Within GGA-PBEsol, TiNbMo$_2$ (Fm$\bar{3}$m, no. 225) is found to have a direction-averaged Drude plasma frequency of 7.824 eV, a ρ$_{0λ}$ averaged over transport directions of 5.175 10⁻¹⁶ Ω m², a Poisson's ratio (Voigt–Reuss–Hill average) of 0.395, a v$_L$ (polycrystal) of 5.558 km s⁻¹, a transverse sound velocity v$_t$ of the polycrystalline aggregate of 2.319 km s⁻¹ and an elastic-constant Debye temperature T$_D$ of 311.2 K.

Within r²SCAN, rhombohedral Sb (at 1.5 GPa) is found to have a direction-averaged Drude plasma frequency of 2.768 eV, an intraband plasma frequency ω$_p$ (E ∥ ab) of 3.148 eV, a ħω_p,c of 1.777 eV, a ρ$_{0λ}$ averaged over transport directions of 68.64 10⁻¹⁶ Ω m², a basal-plane resistivity scaling figure of merit (ρ$_{0λ}$) of 54.19 10⁻¹⁶ Ω m² and a (ρλ)_c of 147.0 10⁻¹⁶ Ω m².

Within GGA-PBEsol, PdAg (P4/mmm, no. 123) (on the lattice of PdZn) is found to have a direction-averaged Drude plasma frequency of 6.788 eV, an intraband plasma frequency ω$_p$ (E ∥ ab) of 6.961 eV, a ħω_p,c of 6.427 eV, a ρ$_{0λ}$ averaged over transport directions of 9.184 10⁻¹⁶ Ω m², a basal-plane resistivity scaling figure of merit (ρ$_{0λ}$) of 8.348 10⁻¹⁶ Ω m² and a (ρλ)_c of 11.48 10⁻¹⁶ Ω m².

TaNb$_2$ (Fd$\bar{3}$m, no. 227) was studied in r²SCAN, where its direction-averaged Drude plasma frequency equals 4.294 eV, its ρ$_{0λ}$ averaged over transport directions equals 12.96 10⁻¹⁶ Ω m², its Poisson's ratio (Voigt–Reuss–Hill average) equals 0.357, its v$_L$ (polycrystal) equals 4.955 km s⁻¹, its transverse sound velocity v$_t$ of the polycrystalline aggregate equals 2.333 km s⁻¹ and its elastic-constant Debye temperature T$_D$ equals 295.6 K.

rock-salt ScSb (Fm-3m) was studied in r²SCAN, where its direction-averaged Drude plasma frequency equals 2.627 eV, its ρ$_{0λ}$ averaged over transport directions equals 49.95 10⁻¹⁶ Ω m², its Poisson's ratio (Voigt–Reuss–Hill average) equals 0.255, its v$_L$ (polycrystal) equals 4.807 km s⁻¹, its transverse sound velocity v$_t$ of the polycrystalline aggregate equals 2.756 km s⁻¹ and its elastic-constant Debye temperature T$_D$ equals 309.9 K.

VC$_2$ (P6/mmm, no. 191) (on the lattice of VB2) was studied in r²SCAN (remark: doubtful), where its direction-averaged Drude plasma frequency equals 8.621 eV, its intraband plasma frequency ω$_p$ (E ∥ ab) equals 8.677 eV, its ħω_p,c equals 8.509 eV, its ρ$_{0λ}$ averaged over transport directions equals 4.036 10⁻¹⁶ Ω m², its basal-plane resistivity scaling figure of merit (ρ$_{0λ}$) equals 3.918 10⁻¹⁶ Ω m² and its (ρλ)_c equals 4.296 10⁻¹⁶ Ω m².

AgSn2 (Fm-3m) was studied in r²SCAN, where its direction-averaged Drude plasma frequency equals 8.360 eV and its ρ$_{0λ}$ averaged over transport directions equals 9.009 10⁻¹⁶ Ω m².

Within GGA-PBEsol, LaIn$_3$ (Pm$\bar{3}$m, no. 221) is found to have a direction-averaged Drude plasma frequency of 5.797 eV and a ρ$_{0λ}$ averaged over transport directions of 11.86 10⁻¹⁶ Ω m².

RhCuAl$_4$ (I422, no. 97) was studied in r²SCAN, where its direction-averaged Drude plasma frequency equals 6.293 eV, its intraband plasma frequency ω$_p$ (E ∥ ab) equals 6.742 eV, its ħω_p,c equals 5.282 eV, its ρ$_{0λ}$ averaged over transport directions equals 10.82 10⁻¹⁶ Ω m², its basal-plane resistivity scaling figure of merit (ρ$_{0λ}$) equals 9.671 10⁻¹⁶ Ω m² and its (ρλ)_c equals 14.19 10⁻¹⁶ Ω m².

Within r²SCAN, Zr2TiN3 (P-3m1) (remark: doubtful) is found to have a direction-averaged Drude plasma frequency of 6.980 eV and an intraband plasma frequency ω$_p$ (E ∥ ab) of 6.826 eV.

β-LiAl was studied in r²SCAN, where its direction-averaged Drude plasma frequency equals 2.507 eV, its ρ$_{0λ}$ averaged over transport directions equals 43.04 10⁻¹⁶ Ω m², its Poisson's ratio (Voigt–Reuss–Hill average) equals 0.181, its v$_L$ (polycrystal) equals 7.699 km s⁻¹, its transverse sound velocity v$_t$ of the polycrystalline aggregate equals 4.803 km s⁻¹ and its elastic-constant Debye temperature T$_D$ equals 625.9 K.

CoAuAl$_2$ (Fm$\bar{3}$m, no. 225) (on the lattice of CoCuAl2) was studied in r²SCAN (remark: doubtful), where its direction-averaged Drude plasma frequency equals 6.287 eV and its ρ$_{0λ}$ averaged over transport directions equals 9.058 10⁻¹⁶ Ω m².

AgCuIn$_2$ (P3m1, no. 156) was studied in GGA-PBEsol, where its direction-averaged Drude plasma frequency equals 8.107 eV, its intraband plasma frequency ω$_p$ (E ∥ ab) equals 8.260 eV, its ħω_p,c equals 7.791 eV, its ρ$_{0λ}$ averaged over transport directions equals 9.021 10⁻¹⁶ Ω m², its basal-plane resistivity scaling figure of merit (ρ$_{0λ}$) equals 8.635 10⁻¹⁶ Ω m² and its (ρλ)_c equals 9.906 10⁻¹⁶ Ω m².

Experimentally, unstrained In (I4/mmm) has a plasma energy of 10.9 eV (unrestricted Drude plus two-Lorentz fit). In (I4/mmm, no. 139) (+4.5% shear strain between [001] and [100]) was studied in r²SCAN (remark: doubtful: the k-mesh, or the interpolation on it, may be too coarse), where its direction-averaged Drude plasma frequency equals 10.85 eV and its ρ$_{0λ}$ averaged over transport directions equals 7.127 10⁻¹⁶ Ω m².

B2 YRh was studied in r²SCAN, where its direction-averaged Drude plasma frequency equals 4.518 eV and its ρ$_{0λ}$ averaged over transport directions equals 15.08 10⁻¹⁶ Ω m².

Within r²SCAN, LaAlGe (I4$_1$md, no. 109) (+2.4% biaxial strain in the (001) plane) (remark: doubtful) is found to have a direction-averaged Drude plasma frequency of 1.917 eV, a ħω_p,c of 1.597 eV, a ρ$_{0λ}$ averaged over transport directions of 64.37 10⁻¹⁶ Ω m² and a (ρλ)_c of 91.03 10⁻¹⁶ Ω m².

LiGaAs (P6$_3$/mmc, no. 194) was studied in GGA-PBEsol, where its direction-averaged Drude plasma frequency equals 5.847 eV, its intraband plasma frequency ω$_p$ (E ∥ ab) equals 4.848 eV, its ħω_p,c equals 7.453 eV, its ρ$_{0λ}$ averaged over transport directions equals 14.88 10⁻¹⁶ Ω m², its basal-plane resistivity scaling figure of merit (ρ$_{0λ}$) equals 19.14 10⁻¹⁶ Ω m² and its (ρλ)_c equals 10.29 10⁻¹⁶ Ω m².

Within r²SCAN, Pt2Cu3 (P-3m1) is found to have a direction-averaged Drude plasma frequency of 3.902 eV, an intraband plasma frequency ω$_p$ (E ∥ ab) of 2.959 eV, a ħω_p,c of 5.307 eV, a ρ$_{0λ}$ averaged over transport directions of 15.99 10⁻¹⁶ Ω m², a basal-plane resistivity scaling figure of merit (ρ$_{0λ}$) of 19.80 10⁻¹⁶ Ω m² and a (ρλ)_c of 11.55 10⁻¹⁶ Ω m².

Within r²SCAN, YTiSn (P4/nmm, no. 129) (on the lattice of YTiGe) is found to have a direction-averaged Drude plasma frequency of 2.748 eV, an intraband plasma frequency ω$_p$ (E ∥ ab) of 3.102 eV, a ħω_p,c of 1.846 eV, a ρ$_{0λ}$ averaged over transport directions of 18.27 10⁻¹⁶ Ω m², a basal-plane resistivity scaling figure of merit (ρ$_{0λ}$) of 14.52 10⁻¹⁶ Ω m² and a (ρλ)_c of 37.83 10⁻¹⁶ Ω m².

Within r²SCAN, NbCu (P6$_3$/mmc, no. 194) is found to have a direction-averaged Drude plasma frequency of 2.796 eV, an intraband plasma frequency ω$_p$ (E ∥ ab) of 2.842 eV, a ħω_p,c of 2.701 eV, a ρ$_{0λ}$ averaged over transport directions of 26.26 10⁻¹⁶ Ω m², a basal-plane resistivity scaling figure of merit (ρ$_{0λ}$) of 25.60 10⁻¹⁶ Ω m² and a (ρλ)_c of 27.69 10⁻¹⁶ Ω m².

Within GGA-PBEsol, LaCuSi (P6$_3$/mmc, no. 194) is found to have a direction-averaged Drude plasma frequency of 2.481 eV, an intraband plasma frequency ω$_p$ (E ∥ ab) of 2.861 eV, a ħω_p,c of 1.446 eV, a ρ$_{0λ}$ averaged over transport directions of 33.70 10⁻¹⁶ Ω m², a basal-plane resistivity scaling figure of merit (ρ$_{0λ}$) of 26.90 10⁻¹⁶ Ω m² and a (ρλ)_c of 68.21 10⁻¹⁶ Ω m².

In experiments on Nb (Im-3m), the plasma energy is 7.91 eV (from infrared Drude fit, optical) and the product of resistivity and mean free path is 3.7 10⁻¹⁶ Ω m² (the empirical constant of Goodman and Kuhn). Nb was studied in r²SCAN, where its direction-averaged Drude plasma frequency equals 9.263 eV and its ρ$_{0λ}$ averaged over transport directions equals 3.965 10⁻¹⁶ Ω m².

B2 CaCd (Pm$\bar{3}$m, no. 221) was studied in r²SCAN, where its direction-averaged Drude plasma frequency equals 6.488 eV, its ρ$_{0λ}$ averaged over transport directions equals 10.56 10⁻¹⁶ Ω m², its Poisson's ratio (Voigt–Reuss–Hill average) equals 0.243, its v$_L$ (polycrystal) equals 3.714 km s⁻¹, its transverse sound velocity v$_t$ of the polycrystalline aggregate equals 2.163 km s⁻¹ and its elastic-constant Debye temperature T$_D$ equals 235.6 K.

TaN (P-62m) was studied in GGA-PBEsol, where its direction-averaged Drude plasma frequency equals 3.254 eV, its intraband plasma frequency ω$_p$ (E ∥ ab) equals 3.248 eV, its ħω_p,c equals 3.265 eV, its ρ$_{0λ}$ averaged over transport directions equals 34.52 10⁻¹⁶ Ω m², its basal-plane resistivity scaling figure of merit (ρ$_{0λ}$) equals 33.56 10⁻¹⁶ Ω m² and its (ρλ)_c equals 36.64 10⁻¹⁶ Ω m².

Within GGA-PBEsol, Mg$_3$In$_2$ (R$\bar{3}$m, no. 166) is found to have a direction-averaged Drude plasma frequency of 8.666 eV, an intraband plasma frequency ω$_p$ (E ∥ ab) of 8.683 eV, a ħω_p,c of 8.633 eV, a ρ$_{0λ}$ averaged over transport directions of 8.258 10⁻¹⁶ Ω m², a basal-plane resistivity scaling figure of merit (ρ$_{0λ}$) of 8.207 10⁻¹⁶ Ω m² and a (ρλ)_c of 8.363 10⁻¹⁶ Ω m².

As measured, Re (P63/mmc) has a Poisson's ratio of 0.293 and a longitudinal speed of sound of 5.3 km/s (polycrystal). As measured, Re (hcp, P63/mmc) has a transverse speed of sound of 2930 m/s and a Debye temperature of 415 K. face-centered cubic Re was studied in GGA-PBEsol, where its direction-averaged Drude plasma frequency equals 9.691 eV, its ρ$_{0λ}$ averaged over transport directions equals 4.422 10⁻¹⁶ Ω m², its Poisson's ratio (Voigt–Reuss–Hill average) equals 0.281, its v$_L$ (polycrystal) equals 5.567 km s⁻¹, its transverse sound velocity v$_t$ of the polycrystalline aggregate equals 3.071 km s⁻¹ and its elastic-constant Debye temperature T$_D$ equals 416.9 K.

In experiments on Zn (P63/mmc), the plasma energy is 10.01 eV. hexagonal close-packed Zn was studied in GGA-PBEsol, where its direction-averaged Drude plasma frequency equals 9.219 eV, its intraband plasma frequency ω$_p$ (E ∥ ab) equals 8.444 eV, its ħω_p,c equals 10.60 eV, its ρ$_{0λ}$ averaged over transport directions equals 9.153 10⁻¹⁶ Ω m², its basal-plane resistivity scaling figure of merit (ρ$_{0λ}$) equals 10.49 10⁻¹⁶ Ω m² and its (ρλ)_c equals 7.293 10⁻¹⁶ Ω m².

Within r²SCAN, Ga$_3$N$_2$P (P3m1, no. 156) (remark: doubtful) is found to have a direction-averaged Drude plasma frequency of 1.749 eV, an intraband plasma frequency ω$_p$ (E ∥ ab) of 1.913 eV, a ħω_p,c of 1.365 eV and a (ρλ)_c of 173.5 10⁻¹⁶ Ω m².

Within GGA-PBEsol, Pt$_2$La (Fd$\bar{3}$m, no. 227) (on the lattice of Mg2La) is found to have a direction-averaged Drude plasma frequency of 2.331 eV and a ρ$_{0λ}$ averaged over transport directions of 34.01 10⁻¹⁶ Ω m².

Within GGA-PBEsol, BaSi$_4$ (I4/mmm, no. 139) (on the lattice of BaAl4) is found to have a direction-averaged Drude plasma frequency of 6.671 eV, an intraband plasma frequency ω$_p$ (E ∥ ab) of 7.694 eV, a ħω_p,c of 3.890 eV, a ρ$_{0λ}$ averaged over transport directions of 10.96 10⁻¹⁶ Ω m², a basal-plane resistivity scaling figure of merit (ρ$_{0λ}$) of 8.917 10⁻¹⁶ Ω m² and a (ρλ)_c of 20.26 10⁻¹⁶ Ω m².

Within r²SCAN, RuMg (P$\bar{6}$m2, no. 187) is found to have a direction-averaged Drude plasma frequency of 5.575 eV, an intraband plasma frequency ω$_p$ (E ∥ ab) of 5.891 eV, a ħω_p,c of 4.882 eV, a ρ$_{0λ}$ averaged over transport directions of 7.708 10⁻¹⁶ Ω m², a basal-plane resistivity scaling figure of merit (ρ$_{0λ}$) of 6.865 10⁻¹⁶ Ω m² and a (ρλ)_c of 10.21 10⁻¹⁶ Ω m².

Within GGA-PBEsol, AgSb (P3m1, no. 156) is found to have a direction-averaged Drude plasma frequency of 7.154 eV, an intraband plasma frequency ω$_p$ (E ∥ ab) of 7.944 eV, a ħω_p,c of 5.229 eV, a ρ$_{0λ}$ averaged over transport directions of 11.00 10⁻¹⁶ Ω m², a basal-plane resistivity scaling figure of merit (ρ$_{0λ}$) of 9.326 10⁻¹⁶ Ω m² and a (ρλ)_c of 17.15 10⁻¹⁶ Ω m².